AgSe2Br6 (space group No. 2)
functional: r2SCAN+rVV10 shifted to the HSE06 gap
refractive index at 589 nm for light polarized at 51° to b: 0.30
n(589 nm) at 27° from c: 2.21
refractive index at 589 nm for light polarized at 40° to b: 2.81

RbAu(SeO4)2 (space group No. 12)
functional: r2SCAN shifted to the HSE06 gap
n(589 nm) at 29° from c: 1.73
refractive index nb at 589 nm: 1.97
principal refractive index at 589 nm (56° from a): 2.01

Ba2LaPuO6 (space group No. 14)
functional: r2SCAN shifted to the HSE06 gap
refractive index approximately perpendicular to (001) at a wavelength of 589 nm: 2.04
refractive index nb at 589 nm: 2.05
principal refractive index at 589 nm (3° from a): 2.06

Rb2NpPuBr8 (space group No. 2)
functional: r2SCAN+rVV10 shifted to the HSE06 gap
principal refractive index at 589 nm (21° from a): 1.72
refractive index at 589 nm for light polarized at 36° to b: 1.79
n(589 nm) at 11° from c: 1.83

dolomite-type CaSn(BO3)2
functional: r2SCAN shifted to the HSE06 gap
n⊥c (λ = 589 nm): 1.77
RI at 589 nm (along c): 1.69
measured: refractive index = 1.778 (at 589 nm, in the basal plane, mineral optical data), refractive index = 1.66 (at 589 nm, along c, mineral optical data)

Ac3Mg2VO9 (space group No. 164)
functional: r2SCAN shifted to the HSE06 gap
n⊥c (λ = 589 nm): 2.33
RI at 589 nm (along c): 2.37

BaCr4Sb2O12 (space group No. 87)
functional: r2SCAN+U shifted to the HSE06 gap
n⊥c (λ = 589 nm): 1.99
RI at 589 nm (along c): 2.08

RbTl4I5 (space group Immm)
functional: r2SCAN shifted to the HSE06 gap+SOC
refractive index at 589 nm for light polarized along a: 2.52
refractive index nb at 589 nm: 2.54
RI at 589 nm (along c): 2.50

Ca2GaVO6 (space group P21/c)
functional: r2SCAN shifted to the HSE06 gap
refractive index n at 589 nm for polarisation normal to (100): 2.48
RI at 589 nm (along c): 2.50
refractive index nb at 589 nm: 2.50

Tl2HfBr4Cl2 (space group No. 12)
functional: r2SCAN+rVV10 shifted to the HSE06 gap
principal refractive index at 589 nm (51° from a): 2.14
refractive index nb at 589 nm: 2.15
n(589 nm) at 14° from c: 2.18

Tl2TeO2F4 (space group No. 12)
functional: r2SCAN+rVV10 shifted to the HSE06 gap
n(589 nm) at 37° from c: 1.87
refractive index nb at 589 nm: 1.96
principal refractive index at 589 nm (40° from a): 1.99

Ti2O3 (titanium(III) oxide) (space group No. 2)
functional: r2SCAN+U shifted to the HSE06 gap
principal refractive index at 589 nm (58° from a): 2.62
principal refractive index at 589 nm (41° from a): 2.88
n(589 nm) at 27° from c: 3.05

Tl2HgSnI4 (space group No. 12)
functional: r2SCAN+rVV10 shifted to the HSE06 gap
principal refractive index at 589 nm (8° from a): 3.00
refractive index approximately perpendicular to (001) at a wavelength of 589 nm: 3.07
refractive index nb at 589 nm: 3.18

Bi2O3 (bismuth oxide) (space group No. 167)
functional: r2SCAN shifted to the HSE06 gap
n⊥c (λ = 589 nm): 2.61
RI at 589 nm (along c): 2.57
measured: Bi2O3 (P21/c): refractive index = 2.45 (at 589 nm); Bi2O3 (monoclinic, P21/c): refractive index = 2.45 (at 589 nm, only one index listed)

PbO (lead(II) oxide) (space group No. 44)
functional: r2SCAN+rVV10 shifted to the HSE06 gap
refractive index at 589 nm for light polarized along a: 2.97
refractive index nb at 589 nm: 3.04
RI at 589 nm (along c): 2.76
measured: PbO (litharge, tetragonal): refractive index = 2.535 (at 671 nm, along c, lithium light); PbO (tetragonal (litharge)): refractive index = 2.665 (single crystal, at 670.8 nm, in the basal plane, 298 K)

Na3CeHo2S6 (space group No. 12)
functional: r2SCAN shifted to the HSE06 gap
RI (λ = 589 nm, ⊥ ab plane): 2.04
refractive index at 589 nm for light polarized along a: 2.15
refractive index nb at 589 nm: 2.15